Calculated properties

When Cr2HgO4 (Fd-3m) is measured, the volume is 11.53 Å³/atom (293 K, diffraction). PBE0 predicts that Cr2HgO4 (Fd-3m, cubic) has an atomic volume of 11.6 Å³ per atom.
HSE06 gives MnLuKSe3 (Cmcm, orthorhombic) a calculated energy band gap of 2.95 eV.
r2SCAN predicts that Na5LiO6 (P-6m2, hexagonal) has a crystal density of 2.58 g cm⁻³ and a cohesive energy of the solid of 3.22 eV per atom.
PBE predicts that Al2BaTe4 (P4/nbm, tetragonal) has a crystal density of 4.58 g cm⁻³, an energy above the lowest-energy combination of other phases of -64 meV atom⁻¹ and a cohesive energy of the solid of 3.54 eV per atom.
HSE06 gives Na2SiO3 (C2/m, monoclinic) a calculated smallest valence-to-conduction band separation at the same k-point of 6.70 eV.
r2SCAN gives Cr2Y2O7 pyrochlore a calculated energy band gap of 0.00 eV.
r2SCAN predicts that ZrInYO5 (Cc, monoclinic) has a crystal density of 5.86 g cm⁻³ and a cohesive energy of the solid of 6.40 eV per atom.
PBE gives MoTi (Pm-3m, cubic) a crystal density of 7.53 g cm⁻³, a cohesive energy of the solid of 5.83 eV per atom and an electronic density of states at the Fermi level N(E_F) of 1.90 per eV per atom.
r2SCAN gives AgRu2Mn6 (I4/mmm, tetragonal) a crystal density of 8.22 g cm⁻³, a cohesive energy of the solid of 3.96 eV per atom and an electronic density of states at the Fermi level N(E_F) of 0.63 per eV per atom.
HSEsol predicts that BiAgSCl2 (Cmcm, orthorhombic) has a formation energy from the elements of -0.69 eV per atom.
r2SCAN0 gives AcK3Br6 (C2/m, monoclinic) an atomic volume of 41.3 Å³ per atom.
PBE gives Co4LuB (P6/mmm, hexagonal) a crystal density of 9.66 g cm⁻³, an energy above the lowest-energy combination of other phases of 25 meV atom⁻¹, a cohesive energy of the solid of 5.40 eV per atom and an electronic density of states at the Fermi level N(E_F) of 1.32 per eV per atom.